Relaxed structures from a DFT study of Re on Sn's site in SnO (P4/nmm)

They can include metastable forms and reference structures, such as a clean host or a free molecule. Learned potentials proposed many of the starting structures, and made any amorphous part.

A periodic cell (O24ReSn23, charge +1, net moment 4 μB), relaxed in DD-RSH-CAM with forces of up to 0.21 eV/Å left:
48
Lattice="7.5891 -3.7946 4.7668 3.7946 7.5891 -4.7668 -3.7946 7.5891 4.7668" pbc="T T T"
Sn 2.942 2.934 -1.149
Sn 2.865 6.688 -1.113
Sn 6.607 6.671 -1.106
Sn 2.859 10.397 -1.11
O 8.52 2.846 0.041
O 0.97 2.879 0
O 4.75 2.855 0.025
O 2.869 4.779 -0.021
O 6.632 4.772 0.004
O 10.403 4.754 0.017
O 0.966 6.658 -0.009
O 4.741 6.666 0.043
O 6.63 8.546 0.04
O 0.951 10.424 0.002
O 4.75 10.423 0.025
O 2.869 12.298 -0.001
O 0.95 14.195 0.008
O 2.855 8.546 0.05
Re 0.954 0.949 0.498
Sn 4.758 0.95 1.146
Sn 0.967 4.774 1.118
Sn 4.755 4.771 1.145
Sn 8.51 4.766 1.149
Sn 0.944 8.537 1.136
Sn 0.962 12.308 1.129
Sn 4.746 8.547 1.171
Sn 6.545 -0.856 3.624
Sn 2.828 2.82 3.636
Sn 6.636 2.863 3.649
Sn -0.846 6.545 3.62
Sn 6.537 10.341 3.642
Sn 2.863 6.637 3.663
Sn 6.625 6.621 3.675
Sn 2.845 10.436 3.674
O 4.717 -0.914 4.767
O 6.646 0.968 4.777
O 4.723 2.836 4.756
O 2.846 4.714 4.752
O 6.619 4.733 4.791
O 0.969 6.623 4.785
O 4.73 6.627 4.813
O -0.913 8.53 4.764
O 2.846 8.538 4.797
O 6.623 8.519 4.794
Sn 4.726 0.976 5.906
Sn 0.977 4.714 5.903
Sn 4.728 4.722 5.901
Sn 4.723 8.523 5.926
